{"compound": "AuC2Hf3", "space_group": "#194", "method": "r²SCAN", "minimum swap energy ΔE_swap over pairs of unlike atoms [eV]": 3.95}
{"compound": "Sc4Zr3O12 (scandium zirconate)", "space_group": "#2", "method": "r2SCAN+rVV10", "magnetic moment per atom [μB per atom]": 0.00}
{"compound": "Hf3TiC4", "space_group": "R-3m", "method": "r²SCAN", "bulk modulus B [GPa]": 246}
{"compound": "C19Mo4Zr16", "space_group": "#160", "system": "spin-restricted", "method": "r²SCAN", "volume [Å³ per atom]": 12.8}
{"compound": "K8Li8Pb7AlF48", "space_group": "P312", "method": "r²SCAN", "volume [Å³ per atom]": 16.1}
{"compound": "BiInO3", "space_group": "Pna21", "system": "(110) surface", "method": "band alignment in G0W0 (on r2SCAN's bands)", "remark": "about 0.7 eV less on a face of like energy; a learned potential puts a cut that couldn't be used 0.13 J/m² lower", "G₀W₀ CBO vs. GaAs at the lowest-energy facet [eV]": 2.12}
{"compound": "Ir2Sr13", "space_group": "#2", "method": "r²SCAN", "G-modulus [GPa]": 9, "Young's modulus E [GPa]": 21}
{"compound": "C3Cr2Nb2", "space_group": "#12", "method": "r2SCAN+rVV10", "volume [Å³ per atom]": 11.0}
{"compound": "AgCu7Ga8O16", "space_group": "#12", "method": "r2SCANh", "computed energy gap including spin-orbit interaction [eV]": 2.08, "calculated density [g/cm3]": 6.48, "energy above the convex hull of competing phases [meV atom⁻¹]": 15}
{"compound": "As4NbRb7", "space_group": "#31", "method": "HSE06", "computed minimum direct band gap [eV]": 1.67, "experiment": "band gap 1.8 eV"}
{"compound": "Ba2ClN", "space_group": "#166", "method": "an optimally tuned hybrid with spin-orbit coupling", "computed bandgap energy [eV]": 2.13}
{"compound": "GaSbTeZn", "space_group": "#160", "method": "r2SCAN+rVV10", "volume [Å³ per atom]": 28.4}
{"compound": "HfO4Zn2", "space_group": "#91", "method": "DD-r2SCANH with spin-orbit coupling", "computed bandgap energy [eV]": 5.71}
{"compound": "CsO3Sb", "space_group": "#148", "method": "HSE06", "computed bandgap energy [eV]": 4.39}
{"compound": "Lu4Hf3O12", "space_group": "P-1", "method": "r²SCAN", "calculated density [g/cm3]": 9.94, "energy above the convex hull of competing phases [meV atom⁻¹]": -15, "cohesive energy per atom [eV/atom]": 7.56}
{"compound": "Au2Ga2Sr(100) surface", "space_group": "#129", "method": "r²SCAN", "surface energy per unit area [J/m^2]": 0.87}
{"compound": "AgB16Nb15(010) surface", "space_group": "#35", "method": "r²SCAN", "surface energy per unit area [J/m^2]": 3.01}
{"compound": "Sc3Se2Te2(101) surface", "space_group": "#12", "method": "r²SCAN", "WF [eV]": 3.87}
{"compound": "zircon-type ScVO4", "space_group": "I41/amd", "method": "HSE06", "computed bandgap energy [eV]": 4.25, "experiment": "optical gap 3.49 eV (77 K, lowest band of the luminescence excitation spectrum)"}
{"compound": "BeP2 (beryllium diphosphide)", "space_group": "#15", "method": "r²SCAN", "bulk modulus B [GPa]": 95}
{"compound": "Sc4InS6", "space_group": "Cmcm", "method": "r2SCAN+rVV10", "magnetic moment per atom [μB per atom]": 0.00}
{"compound": "Al15Cu8O32V", "space_group": "#12", "method": "r2SCAN+U", "G-modulus [GPa]": 92, "Young's modulus E [GPa]": 239}
{"compound": "SrTeO4", "space_group": "Pbcn", "method": "HSE06", "computed minimum direct band gap [eV]": 4.34}
{"compound": "Mn3Na2O7", "space_group": "#2", "method": "HSE06", "remark": "the magnetic order is undecided", "magnetic moment per atom [μB per atom]": 0.00}